First-principles data

SevenNet-l3i5+D3(BJ) (machine-learned potential) predicts that Pb3ZrTi2O9 (Cm, No. 8) has a volume per atom of 13.5 Å³/atom.
MACE-MPA-0 (machine-learned potential) gives RbLaCuO3 (Imm2, No. 44) (at 8 GPa) a volume per atom of 14.8 Å³/atom.
In experiments on unstrained Fe (Im-3m), the volume is 11.73 Å³/atom (diffraction). LDA predicts that α-iron (+2.25% uniaxial strain along [110]) has a volume per atom of 10.5 Å³/atom.
GGA-PBE predicts that Hf2ZrTi2N5 (Imm2, No. 44) (-1.6% biaxial strain in the (100) plane) has a volume per atom of 10.8 Å³/atom.